Simulation summary

ordered Ge₀.₁₂₅Si₀.₈₇₅C (#156) (uniaxial strain ε = +1.5% along [0001]) was studied in HSE06@PBE, where its theoretical smallest direct gap equals 4.351 eV.
Within PBE, Na2BiNbO6 (R3) (on the lattice of Na2TaNbO6) is found to have a theoretical smallest direct gap of 1.980 eV.
Within HSE06, open-framework silicon (Si24) (#63) is found to have a theoretical smallest direct gap of 1.167 eV. When Si (Cmcm) is measured, the smallest direct gap is 1.39 eV (powder, optical absorption edge).
rutile titania was studied in GW (G₀W₀@LDA), where its theoretical smallest direct gap equals 3.164 eV. In the lab, it shows a smallest direct gap of 3.2 eV (rutile).
A freestanding sheet of ordered In₀.₇₅Ga₀.₂₅Te (biaxial in-plane strain ε = -1.5%) was studied in PBE, where its theoretical smallest direct gap equals 1.476 eV.
Within r2SCAN, LiCuS2 (Pnnm) (-3% biaxial strain in the (010) plane) is found to have a theoretical smallest direct gap of 1.056 eV.
hafnium dioxide (#60) was studied in r2SCANh, where its theoretical smallest direct gap equals 6.249 eV. Experiment gives HfO2 (phase not stated) a smallest direct gap of 5.9 eV.
Within PBEsol, Zn₂InAl₃O₈ (#166) is found to have a theoretical smallest direct gap of 2.925 eV.
Within GW (G₀W₀@PBE), ordered GaSe₀.₂₅S₀.₇₅ (#156) (-2.4% biaxial strain in (0001), no Poisson relaxation) is found to have a theoretical smallest direct gap of 2.990 eV.
Within HSE06+D3(BJ), NaAgS (#62) (at 8 GPa) is found to have a theoretical smallest direct gap of 1.292 eV.
Within HSE06, CdHgZnTe₃ (#156) is found to have a theoretical smallest direct gap of 0.503 eV.
LiCuS (P63/mmc) (+1% biaxial strain in the (0001) plane) was studied in HSE06, where its theoretical smallest direct gap equals 1.699 eV.
ordered MoSe₀.₅Te₁.₅ (#187) (-0.5% (0001) biaxial strain) was studied in rev-vdW-DF2, where its theoretical smallest direct gap equals 0.642 eV.
Within HSE06@PBE, As₂Sb₂SeTe₅ (#6) (remark: doubtful: the k-points may have missed a band edge, or a crossing of bands) is found to have a theoretical smallest direct gap of 0.389 eV.
Y2Sc4AlN7 (I4mm) was studied in r2SCAN, where its theoretical smallest direct gap equals 0.222 eV.
Ga₃Al₂As₃Sb₂ (#119) was studied in PBEsol, where its theoretical smallest direct gap equals 0.305 eV.
Within B3LYP, ordered Sc₀.₅Ga₀.₅N (#156) (shear strain of +5.4% between the [11-20] and [0001] directions) is found to have a theoretical smallest direct gap of 3.991 eV.
Within HSE06, Hf2ZrTiO8 (P-42m) is found to have a theoretical smallest direct gap of 5.171 eV.
WMoS₃Se (#156) was studied in PBEsol0, where its theoretical smallest direct gap equals 2.340 eV.
Within GW (G₀W₀@PBE), Cd2SeTe (P-4m2) is found to have a theoretical smallest direct gap of 1.081 eV.
Within HSE06@PBE, ordered Cd₀.₇₅Hg₀.₂₅Te (#6) is found to have a theoretical smallest direct gap of 1.069 eV. In the lab, Cd0.75Hg0.25Te (alloy, F-43m) shows an optical gap of 1.03 eV (film, electrodeposited, annealed at 300 C, optical absorption).
Within r2SCAN, Cs₃ClBr₂ (#187) is found to have a theoretical smallest direct gap of 4.979 eV.
CaAl₂HfO₆ (#155) was studied in LDA, where its theoretical smallest direct gap equals 3.969 eV.
Within HSE06, SrLa₃As₃S (#187) is found to have a theoretical smallest direct gap of 1.542 eV.